* B2NP in Pmc21, -2.4% biaxial strain in the (100) plane: r²SCAN lattice constant a 2.905 Å, lattice constant b 4.910 Å, lattice constant c 4.669 Å, density 3.322 g/cm³, mean distance to the nearest neighbour 1.678 Å, shortest distance from B to its first shell of neighbours 1.575 Å
* tin telluride in Pnma: r²SCAN lowest optical phonon at the zone centre (negative if imaginary) 28.69 cm⁻¹
* Ta2PtPd in Cmmm, +1.5% biaxial strain in the (001) plane: HSEsol lowest optical phonon at the zone centre (negative if imaginary) 56.23 cm⁻¹
* lanthanum dibromide in R3m, -1.2% (0001) biaxial strain: vdW-DF3-opt1 mean Fermi velocity 1.164 10⁵ m/s, energy relative to the unstrained cell 1.636 meV/atom, mean in-plane stress, positive in tension -0.642 GPa
* K3VSe4 in I-43m: HSE density 3.143 g/cm³, mean distance to the nearest neighbour 2.648 Å, lattice constant a 7.998 Å, mean distance from the K site to its 4 nearest neighbours 3.265 Å
* CrFe2Pd2 in I4/mmm: HSE density of states within about 0.2 eV of the Fermi level 0.460 states/eV per atom, spin polarisation near the Fermi level -57.53 %, largest spin moment on one atom 3.419 μB
* Cd4Al in Immm: BEEF-vdW formation energy 0.09 eV per atom
* KRhF6 in R-3, pressure: 20 GPa: LDA density of states within about 0.2 eV of the Fermi level 0.620 states/eV per atom, spin polarisation near the Fermi level -91.76 %, largest spin moment on one atom 1.058 μB
* WRhO4 in Cmmm, lattice fixed to that of WCrO4: AM05 density of states within about 0.4 eV of the Fermi level 0.260 states/eV per atom
* GaAlBi2 in R3m: WC density of states within about 0.2 eV of the Fermi level 0.048 states/eV per atom
* CsRbBr2F2 in I4mm: GGA-PBEsol shear modulus (Hill average) 7.62 GPa, Young's modulus (Hill average) 20.32 GPa, elastic constant C11 27.42 GPa, elastic constant C12 12.73 GPa, elastic constant C13 12.97 GPa
* La2ZrScGe2 in Immm, at 2 GPa: r²SCAN (remark: without LO-TO splitting) highest zone-center phonon 244 cm⁻¹
* ScInN2 in Pmmn: GGA-PBEsol (remark: without LO-TO splitting) highest zone-center phonon 567 cm⁻¹
* Mg2NiN2 in C2/m: r²SCAN volume 12.0 Å³ per atom
* La2InAl in P4/mmm: HSE bulk modulus 53 GPa
* YCuNiB2C in I-4m2: HSE12s calculated band gap 0.00 eV
* Ag2CdSiS4 in I-42m: HISS elastic constant C33 81.50 GPa, elastic constant C44 24.59 GPa, Poisson's ratio (Hill average) 0.356, longitudinal speed of sound in a polycrystal 4.482 km/s, transverse speed of sound in a polycrystal 2.120 km/s, elastic Debye temperature 252.4 K
* CdI2-type silicon disulfide in P-3m1, +2.4% [11-20]/[0001] shear strain: r²SCAN+rVV10 mean distance to the nearest neighbour 2.302 Å, shortest distance from S to its first shell of neighbours 2.302 Å, longest distance from S to its first shell of neighbours 2.306 Å
* Ta2Ti3Mn in R-3m: r²SCAN+rVV10 volume 15.8 Å³ per atom
* HfTi3P4 in Pm-3m, lattice fixed to that of HfZr3P4: r²SCAN mean distance to the nearest neighbour 2.637 Å, mean distance from the Ti site to its 6 nearest neighbours 2.637 Å
* CsSr2SbO in P4/mmm: MACE-MPA-0 (machine-learned potential) formation energy -1.36 eV per atom
* YScAu2Ga2 in P-3m1: HSE density of states within about 0.2 eV of the Fermi level 0.279 states/eV per atom
* CV2 in P-3m1, +3% uniaxial strain parallel to [0001]: GFN1-xTB (tight binding) lowest optical phonon at the zone centre (negative if imaginary) 145.6 cm⁻¹
* CsRbBi2S4 in C2: AM05 calculated smallest direct gap 1.929 eV
* Sn2Pt2S2Te5Se in Cm: GGA-PBEsol calculated band gap 0.00 eV
* Sr3STe2 in P-3m1: LDA hole mass (harmonic mean over directions) 0.363 m_e, shear modulus (Hill average) 27.08 GPa, Young's modulus (Hill average) 67.53 GPa, elastic constant C11 77.47 GPa, elastic constant C12 23.60 GPa
* zirconium germanate in Cmmm, -1.5% uniaxial strain parallel to [100]: r²SCAN energy relative to the unstrained cell 3.022 meV/atom, uniaxial stress, positive in tension -5.462 GPa
* Ti4Ga3 in P6/mmm: rMS-RPBEl formation energy -0.48 eV per atom
* ScZrRhCu in F-43m, pressure: 6 GPa: GGA-PBEsol density of states within about 0.2 eV of the Fermi level 0.722 states/eV per atom, mean Fermi velocity 4.047 10⁵ m/s
* MgSiO3 post-perovskite in Cmcm, +2% uniaxial strain along [010]: RS-DDH calculated smallest direct gap 8.094 eV; vs observed: unstrained MgSiO3 (enstatite, Pbca): band gap 8.8 eV (300 K, normal-incidence specular reflectance)
* BeZnS2 in R3m, -1.6% (0001) biaxial strain: GGA-PBEsol volume 16.3 Å³ per atom
* CaZn2P2 in P-3m1: HSE volume 19.3 Å³ per atom; vs observed: volume 19.31 Å³/atom (diffraction)